{"formula": "AgGaSn", "sg": "I4mm, no. 107", "xc": "PBEsol", "remark": "doubtful", "average electron speed at the Fermi level [10⁵ m/s]": 10.71}
{"formula": "ZnGeN₂", "sg": "R3m, no. 160", "case": "at 12 GPa", "xc": "PET-OMAD-S+D3(BJ) (machine-learned potential)", "remark": "without LO-TO splitting", "maximum zone-center phonon frequency (no LO-TO splitting) [cm⁻¹]": 831, "observed": "ZnGeN2 (Pna21) at ambient pressure: highest zone-centre phonon = 785.9 cm⁻¹ (single crystal, polarized micro-Raman)"}
{"formula": "tetragonal BaTiO₃", "case": "ε_[100] = +0.5%, uniaxial", "xc": "optB86b-vdW", "remark": "doubtful", "hole effective mass (harmonic mean over directions) [mₑ]": 1.232}
{"formula": "WP", "sg": "F-43m", "case": "at 10 GPa", "xc": "PBE", "mass per unit volume [g cm⁻³]": 9.520, "mean NN distance [Å]": 2.300, "smallest separation between any tungsten atom and another atom [Å]": 2.300, "observed": "WP (MnP-type, Pnma) at ambient pressure: density = 12.3 g/cm³"}
{"formula": "NaLi₂F₃", "sg": "Immm, no. 71", "case": "at 4.5 GPa", "xc": "PBEsol", "cell volume per atom [Å^3/atom]": 9.0}
{"formula": "MgHfO₃", "sg": "Pnma, no. 62", "xc": "HSE06@PBE", "computed band gap E_g [eV]": 6.29}
{"formula": "FeTeSe", "sg": "Pmn21", "xc": "WC", "remark": "doubtful: the gap is so narrow that the bands may be inverted", "hole effective mass (harmonic mean over directions) [mₑ]": 0.528}
{"formula": "WSeTe", "case": "sheet, +1% biaxial strain in its plane", "xc": "WC", "computed minimum direct band gap [eV]": 1.238}
{"formula": "NiGa₂O₄", "sg": "R3m, no. 160", "case": "ε_[0001] = +0.75%, uniaxial", "xc": "PBE", "unit-cell parameter a [Å]": 5.930, "unit-cell parameter c [Å]": 14.68, "mass per unit volume [g cm⁻³]": 5.841, "mean NN distance [Å]": 1.960, "shortest bond length from Ni to its first coordination sphere [Å]": 1.951, "maximum first-shell bond length around nickel [Å]": 2.103}
{"formula": "CuGaSSe", "sg": "Cc", "case": "+0.75% biaxial strain in the (001) plane", "xc": "PBE", "remark": "without LO-TO splitting", "maximum zone-center phonon frequency (no LO-TO splitting) [cm⁻¹]": 313}
{"formula": "ScAlO₃", "sg": "Cm, no. 8", "case": "lattice fixed to that of ScGaO₃", "xc": "mBJ", "computed minimum direct band gap [eV]": 4.344}
{"formula": "InBP₂", "sg": "R3m, no. 160", "case": "ε_biax = -3.6% in the (0001) plane", "xc": "PBE", "unit-cell parameter a [Å]": 3.549, "unit-cell parameter c [Å]": 19.29, "mass per unit volume [g cm⁻³]": 4.441, "mean NN distance [Å]": 2.118, "shortest bond length from P to its first coordination sphere [Å]": 1.944, "maximum first-shell bond length around phosphorus [Å]": 2.136}
{"formula": "Tl₄Ga₄S₃Se₅", "sg": "P3m1, no. 156", "case": "ε_biax = -1% in the (0001) plane", "xc": "PBE+D3(BJ)", "cell volume per atom [Å^3/atom]": 25.9}
{"formula": "ZrNbN₂", "sg": "P4/mmm, no. 123", "case": "ε_biax = -4.5% in the (001) plane", "xc": "PBEsol", "cell volume per atom [Å^3/atom]": 10.3}
{"formula": "MgGeN₂", "sg": "R3m, no. 160", "case": "at 12 GPa", "xc": "PBEsol", "cell volume per atom [Å^3/atom]": 11.1}
{"formula": "MoReC₂S₂", "sg": "P2/m, no. 10", "xc": "LDA", "computed band gap E_g [eV]": 0.00}
{"formula": "inverse perovskite Sc₃AlC", "xc": "PBE", "mass per unit volume [g cm⁻³]": 3.143, "mean NN distance [Å]": 2.443, "unit-cell parameter a [Å]": 4.512, "average nearest-neighbor distance at the 2-coordinate Sc site [Å]": 2.256, "observed": "a = 4.48 Å (powder)"}
{"formula": "MgCd₂Te₃", "sg": "P3m1, no. 156", "case": "ε_[112̄0] = -1.2%, uniaxial", "xc": "MACE-MPA-0 (machine-learned potential)", "cell volume per atom [Å^3/atom]": 35.9}
{"formula": "wurtzite AlP", "sg": "P6₃mc, no. 186", "case": "ε_biax = -3.6% in the (112̄0) plane", "xc": "LDA", "cell volume per atom [Å^3/atom]": 19.2}
{"formula": "PrAu₂Cd", "sg": "Fm3̄m, no. 225", "case": "ε_biax = +1.5% in the (001) plane", "xc": "PBEsol", "remark": "not the ground state", "DOS near E_F (about ±0.2 eV) [states/eV per atom]": 2.624, "average electron speed at the Fermi level [10⁵ m/s]": 1.386, "spin polarization P close to the Fermi level [%]": 75.38, "largest local magnetic moment (spin contribution) [Bohr magnetons]": 1.975, "E_strain [meV atom⁻¹]": 0.256, "average in-plane stress (tensile positive) [GPa]": 1.102}
{"formula": "In₂AlAs₃", "sg": "I4̄m2, no. 119", "case": "lattice fixed to that of In₂AlP₃", "xc": "LDA", "computed minimum direct band gap [eV]": 0.766}
{"formula": "TaAs", "sg": "P6̄2m, no. 189", "xc": "PW91", "cell volume per atom [Å^3/atom]": 20.2}
{"formula": "Cr₂WMoS₈", "sg": "P3m1, no. 156", "xc": "PBE+D3(BJ)", "remark": "doubtful", "heat of formation [eV atom⁻¹]": -0.89}
{"formula": "VNI", "case": "two-dimensional structure", "xc": "LDA", "mean NN distance [Å]": 2.210, "vertical height h between the lowest and highest atoms [Å]": 7.977, "unit-cell parameter a [Å]": 3.168, "average nearest-neighbor distance at the 3-coordinate V site [Å]": 1.908}
{"formula": "InAl₂Sb₃", "sg": "P1, no. 1", "xc": "r2SCAN", "unit-cell parameter a [Å]": 4.461, "b lattice parameter [Å]": 7.708, "unit-cell parameter c [Å]": 11.77, "mass per unit volume [g cm⁻³]": 4.730, "mean NN distance [Å]": 2.694, "shortest bond length from Sb to its first coordination sphere [Å]": 2.648}
{"formula": "Sr₂SnRuO₆", "sg": "C2/m, no. 12", "xc": "PBE", "remark": "doubtful: it includes the strain energy of another functional's geometry", "heat of formation [eV atom⁻¹]": -1.96}
{"formula": "4H-SiC", "sg": "P63mc", "xc": "PBEsol", "unit-cell parameter a [Å]": 3.076, "unit-cell parameter c [Å]": 10.07, "mass per unit volume [g cm⁻³]": 3.227, "mean NN distance [Å]": 1.883, "shortest bond length from Si to its first coordination sphere [Å]": 1.882, "maximum first-shell bond length around silicon [Å]": 1.893, "observed": "a = 3.073, c = 10.115 Å (4H), density = 3.21 g/cm³ (mixed 4H and 6H, ceramic, sintered with 1.5 wt% C added, about 0.6 wt% O in powder)"}
{"formula": "beta-SnTe", "case": "ε_biax = -1.5% in the (001) plane", "xc": "SevenNet-0 (machine-learned potential)", "E_strain [meV atom⁻¹]": 5.871, "average in-plane stress (tensile positive) [GPa]": -1.880}
{"formula": "ordered Ge₀.₅Si₀.₅O₂", "sg": "Cmmm, no. 65", "case": "ε_[100] = +2%, uniaxial", "xc": "PBE0", "computed band gap E_g [eV]": 5.57}
{"formula": "PdPtPI", "sg": "P3m1, no. 156", "case": "lattice fixed to that of PdPtAsI", "xc": "r2SCAN", "mean NN distance [Å]": 2.626, "average nearest-neighbor distance at the 6-coordinate P site [Å]": 2.564}
{"formula": "antifluorite K₂O", "xc": "r2SCAN", "mass per unit volume [g cm⁻³]": 2.417, "mean NN distance [Å]": 2.760, "unit-cell parameter a [Å]": 6.373, "average nearest-neighbor distance at the 8-coordinate O site [Å]": 2.760, "observed": "density = 2.32 g/cm³ (cubic, 298 K), a = 6.436 Å (anti-fluorite, 298 K)"}
{"formula": "AlB2-type ScB₂", "case": "at 6 GPa", "xc": "PBE", "unit-cell parameter a [Å]": 3.116, "unit-cell parameter c [Å]": 3.486, "mass per unit volume [g cm⁻³]": 3.771, "mean NN distance [Å]": 2.034, "shortest bond length from Sc to its first coordination sphere [Å]": 2.505, "maximum first-shell bond length around scandium [Å]": 2.505, "observed": "ScB2 (AlB2 type, P6/mmm) at ambient pressure: density = 3.67 g/cm³ (298 K); ScB2 (hexagonal, P6/mmm) at ambient pressure: a = 3.146, c = 3.518 Å"}